Simulation summary

We ran DFT-r2SCAN on TmBi2O4Cl (P4/mmm) and found that its cell volume per atom is 16 Å³/atom. In experiments on it, the volume is 16.29 Å³/atom (diffraction).

We ran DFT-r2SCAN on La3Ir2PtSn3 (P-62m) and found that its cell volume per atom is 23 Å³/atom.